crystal; symmetry; system; theory; result; expt.
Ca₆HfS₈; Fm3̄m; -; r2SCAN, from the elastic constants; "longitudinal sound speed of a polycrystal 5.83 km/s; shear sound speed of a polycrystal 3.49 km/s; Debye temperature from the elastic constants 397 K"; -
Ti₃SiO₈; I4̄2m; -; DFT (r2SCAN); "highest vibration at Γ, without the longitudinal shift 895 cm⁻¹; scattering efficiency of the strongest Raman line between 120 and 400 cm⁻¹ 307.7 10⁻⁹ per cm and steradian; share of the strongest Raman line between 120 and 400 cm⁻¹ in the spectrum's area 16 %; scattering efficiency of all the Raman lines between 120 and 400 cm⁻¹, longitudinal ones aside 990.9 10⁻⁹ per cm and steradian"; -
Sn3Te4; Pm-3m; (221) surface; r2SCAN+rVV10; surface energy 0.21 J/m2; -
GdInSe2; R-3m; -; hybrid DFT (HSE06); calculated band gap 1.29 eV; -
NaNdBr₄(110) surface; P1̄; -; r2SCAN+rVV10; surface energy 0.28 J/m2; -
Mg₂Ga₂Te₅; P3̄m1; -; r2SCAN+rVV10; lattice thermal conductivity in its best direction at 300 K by the Boltzmann equation in r2SCAN 3.85 W/(m K); -
3C-silicon carbide; -; -; a calculation of effective masses (r2SCAN on HSE06's structure, without spin-orbit coupling); "density-of-states mass of the electrons 0.67 mₑ; density-of-states mass of the holes 3.31 mₑ; mean hole mass 0.66 mₑ; electrons' least distance to the next band, among the states near their edge 3.10 eV; electron mass in the lightest direction 0.30 mₑ; electron mass in the heaviest direction 0.30 mₑ"; hole mass 0.45 m_e (3C), electron mass 0.31 m_e (zincblende)
Y₄P₂Cl₃; P3̄m1; -; vdW-DF-cx; magnetic moment 0.00 μB/atom; -
AgGaGeSe₄; I4̄; -; hybrid DFT (HSE06); calculated least direct gap 2.20 eV; Ag0.5Ga0.5Ge0.5Se2 (alloy, I-42d): band gap 1.86 eV
barium orthosilicate; I4/mmm; -; r2SCAN0; "calculated least direct gap 5.67 eV; density 6.33 g/cm³; energy above competing phases 373 meV/atom"; Ba2SiO4 (Pnma): density 5.48 g/cm³ (Eu2+-activated phosphor)
Nb₃GaC₂; P6₃/mmc; -; DFT (r2SCAN); "resistivity at 300 K of a square wire 8 nm wide in r2SCAN, with any correction for spin-orbit coupling 82.6 μΩ cm; Drude lifetime of the electrons at 300 K in r2SCAN, with any correction for spin-orbit coupling 11.7 fs; phonon-limited resistivity at 77 K by Ziman's formula in r2SCAN, with any correction for spin-orbit coupling 6.23 μΩ cm; plasma energy in r2SCAN, with any correction for spin-orbit coupling 2.55 eV; rise of the phonon-limited resistivity with temperature at 300 K in r2SCAN, with any correction for spin-orbit coupling 0.450 % per K; ratio of the highest to the lowest resistivity by direction in r2SCAN, with any correction for spin-orbit coupling 1.73"; -
Mg₃Ag₃Ga₈; Pm3̄m; -; DFT (r2SCAN); magnetic moment 0.00 μB/atom; -